With r2SCAN meta-GGA, we obtain for SrPd₂P₂ in P4/mmm a calculated bandgap of 0.00 eV. As measured, SrPd2P2 (ThCr2Si2 type, I4/mmm) has a band gap of 0 eV (a metal, no gap).

Calculations on CuBTeSe in Cc with HSE06 hybrid DFT yield a calculated bandgap of 1.94 eV.

Calculations on LuAgSn in P6₃mc with r2SCAN meta-GGA yield an atomic volume of 22.8 Å^3/atom.

With r2SCAN meta-GGA, we obtain for Mn₂FeGa in P4/mmm (remark: doubtful: it relaxed to a cell whose proportions differ from the given one's by over 8%) a calculated bandgap of 0.00 eV.

Calculations on SrMgZn₂ in R3m with DFT (PBEsol) yield a softest optical mode frequency at q = 0 (negative if unstable) of 81.50 1/cm, a phonon-limited basal-plane resistivity at room temperature of 14.48 uOhm cm, an e-ph resistivity at room temperature (I ∥ c) of 32.31 uOhm cm, a λ_ep of 0.436 and an electron mean free path (EMFP) at room temperature of 8.243 nm.

With HISS, we obtain for SrLa₂Te₂F₄ in I4/mmm a softest optical mode frequency at q = 0 (negative if unstable) of 64.35 1/cm.

With optB88-vdW, we obtain for CsHg4P2As in P4/mmm a softest optical mode frequency at q = 0 (negative if unstable) of 19.43 1/cm.

With r2SCAN meta-GGA, we obtain for RuNiAgAl₂ in I4mm ((001) biaxial strain, ε = +2.25%) a Drude ħω_p (rms average over x, y and z) of 4.864 eV, an intraband plasma frequency ω_p (E ∥ ab) of 5.103 eV, a Drude plasma energy ħω_p along the c axis of 4.348 eV, a bulk resistivity × MFP, directional mean of 12.62 10⁻¹⁶ Ω m², a product of resistivity and electron mean free path in the ab plane of 11.29 10⁻¹⁶ Ω m² and a ρ_0 × λ (∥ c) of 16.51 10⁻¹⁶ Ω m².

With PET-MAD-S 1.6 (machine-learned potential), we obtain for Ca4ClF7 in Pm an atomic volume of 15.3 Å^3/atom.

With B3PW91, we obtain for Bi2P2Te4IBr3 in Cm a calculated bandgap of 1.27 eV.

With rVV10, we obtain for MnS₂ in R3̄m a magnetic moment of 0.98 μ_B/atom.

With PET-OMAD-S (machine-learned potential), we obtain for ordered HgS₀.₂₅Te₀.₇₅ in R3m an incompressibility of 43 GPa.

With HSE06 hybrid DFT, we obtain for Pt₃Ag₂ in P3̄m1 an atomic volume of 15.9 Å^3/atom.

With DFT-LDA, we obtain for rock-salt ScSe an atomic volume of 19.1 Å^3/atom. In the lab, ScSe (Fm-3m) shows a volume of 20.09 Å³/atom (diffraction).

With DFT (PBEsol), we obtain for Be3Hg2ZnS6 in P3m1 a formation enthalpy of -0.64 eV atom⁻¹.

Calculations on ordered Cd₀.₂₅Zn₀.₇₅O in P4̄m2 (uniaxial [001] strain of +1%, laterally clamped) with HSE06 hybrid DFT yield a softest optical mode frequency at q = 0 (negative if unstable) of 73.19 1/cm.